Computed values

Cu₂PbSnTe₄ in I-4, biaxial ε∥ = +2.4%, (100) plane
functional: DFT-PBEsol
atomic volume: 32.0 Å^3/atom

lithium orthotitanate in Cmcm
functional: rigid-ion Morse (force field)
atomic volume: 10.1 Å^3/atom

Pt₂Se₃Te in P3m1, biaxial ε∥ = -2.4%, (0001) plane
functional: rev-vdW-DF2
atomic volume: 21.4 Å^3/atom

Ti₃Ag in Pm-3m, biaxial ε∥ = -2%, (001) plane
functional: PET-OMat-S (machine-learned potential)
atomic volume: 16.9 Å^3/atom
experiment: unstrained Ti3Ag (P4/mmm): volume = 17.31 Å³/atom (diffraction)

hcp elemental ruthenium, biaxial ε∥ = +0.75%, (10-10) plane
functional: EAM (force field)
atomic volume: 13.8 Å^3/atom
experiment: unstrained Ru (P63/mmc): volume = 13.57 Å³/atom (diffraction)

Mn2Fe3 in Fmmm, +2.4% uniaxial strain along [010]
functional: DFT-PBEsol
atomic volume: 10.8 Å^3/atom

Li₂ZrMoO₆ in R3
functional: DFT-PBE
atomic volume: 11.0 Å^3/atom

ZrTiN2 in P4/mmm
functional: PET-MAD-S 1.6 (machine-learned potential)
atomic volume: 11.0 Å^3/atom